tetragonal TiNi2Ga in P4/mmm, #123
functional: PET-OMat-S (machine-learned potential)
volume: 13 Å^3/atom
expt.: TiNi2Ga (Fm-3m): volume = 12.71 Å³/atom (diffraction)

VCr2Mn in F-43m
functional: SevenNet-l3i5 (machine-learned potential)
volume: 12 Å^3/atom

monoclinic ordered ZrPtSn0.25Ge0.25Si0.5 in Pm, #6
functional: r2SCAN+rVV10
volume: 20 Å^3/atom

rhombohedral Ba2Rh2Zn in R-3m, #166
functional: PBEsol
volume: 32 Å^3/atom